Computed values

Compound & Symmetry & System & Theory & Remark & Energy of formation [eV per atom] & observed \\
\hline
HfTiO₄ & P2₁ & - & DFT-PBE & doubtful: it includes the strain energy of another functional's geometry & -3.25 & HfTiO4 (orthorhombic alpha-PbO2 type, disordered, Pbcn): formation enthalpy -2034 kJ/mol (powder, 298 K, oxide-melt solution calorimetry with tabulated oxide enthalpies) \\
chalcopyrite ZnSiP₂ & - & - & PET-OMat-S (machine-learned potential) & - & -0.33 & formation enthalpy -123.9 kJ/mol \\
Zr2TiS3Se3 & R3 & - & PET-OMAD-S+D3(BJ) (machine-learned potential) & - & -1.43 & - \\
Ir2NiSi6 & Immm & - & PET-OMat-S (machine-learned potential) & - & -0.46 & - \\
SnSiO4 & Pmn21 & - & SevenNet-0 (machine-learned potential) & - & -2.03 & - \\
Ge4AsS2Cl & Pm & - & DFT (LDA) & - & -0.28 & - \\
HfSnW₂O₁₀ & Pm & - & rSCAN & doubtful: it includes the strain energy of another functional's geometry & -2.39 & - \\
Mg2SiSe6S & R3 & - & PBE+D3(BJ) & - & -0.53 & - \\
3R-MoS₂ & - & 2D form, 1 layer & PBE+D3(BJ) & - & -0.93 & - \\
GeBiSbTe4 & Pm & - & r²SCAN+rVV10 & doubtful: it includes the strain energy of another functional's geometry & -0.14 & - \\
GeSiCSn & P3m1 & - & PET-OMat-S (machine-learned potential) & - & 0.38 & - \\
thortveitite-type In₂Ge₂O₇ & - & - & DFT-PBEsol & doubtful: it includes the strain energy of another functional's geometry & -1.61 & - \\
MnP-type PtSi & - & - & DFT-PBE & doubtful: it includes the strain energy of another functional's geometry & -0.66 & formation enthalpy -0.62 eV/atom (298.15 K) \\
SrScSi4 & I-4m2 & - & r²SCAN+rVV10 & doubtful: it includes the strain energy of another functional's geometry & -0.37 & - \\
Pb₃C₂Ge & P3m1 & - & PET-OMat-S (machine-learned potential) & - & 1.15 & - \\
PdSeS & P2₁/c & - & DFT (r2SCAN) & doubtful: it includes the strain energy of another functional's geometry & -0.32 & - \\
PbSO3 & P21/m & - & optB88-vdW & - & -1.42 & PbSO3 (phase not stated): formation enthalpy -669.9 kJ/mol, or -1.389 eV/atom (298 K) \\
In₂TeSe & R3m & - & r²SCAN+D3(BJ) & doubtful: it includes the strain energy of another functional's geometry & -0.53 & - \\
Sn₂Si₂S₄TeSe₃ & - & 2D form & vdW-DF-C09 & doubtful: it includes the strain energy of another functional's geometry & -0.33 & - \\
SnSi5Ge6 & Cm & - & DFT-PBEsol & - & 0.04 & - \\
Zr3Te2S & R32 & - & DFT (LDA) & - & -1.20 & - \\
Ge₄Se₃S & Pm & - & rev-vdW-DF2 & - & -0.28 & - \\
Cd₃ZnTe₃S & R3m & - & PET-MAD-S 1.6+D3(BJ) (machine-learned potential) & - & -0.60 & - \\
Sc₆AlIn₃N₁₀ & Pm & - & PET-MAD-S 1.6 (machine-learned potential) & - & -1.42 & - \\
PtPdNi₂Ge₄ & Pm & - & DFT (r2SCAN) & - & -0.35 & - \\
cubic BP & - & - & PET-OMAD-S (machine-learned potential) & - & -0.44 & formation enthalpy -115 kJ/mol, or -0.598 eV per atom (give or take 0.024, from β-rhombohedral boron and white phosphorus, at 298 K, by fluorine combustion calorimetry) \\
Bi₃SbSeTe₅ & Pm & - & PBE+D3(BJ) & - & -0.22 & - \\
TaNbN₂ & Imm2 & - & DFT-PBEsol & - & -1.35 & - \\
In₂O₃ & C2/m & - & DFT-PBEsol & - & -1.60 & In2O3 (Ia-3): formation enthalpy -221.3 kcal/mol (298 K) \\
InAlAs₂ & P3m1 & - & PET-OMat-S (machine-learned potential) & - & -0.33 & - \\
Li₄MnVCo₂P₄ & I-42m & - & revPBE & doubtful: it includes the strain energy of another functional's geometry & -0.65 & - \\
Sc₃S₂N & Immm & - & DFT-PBEsol & - & -2.02 & - \\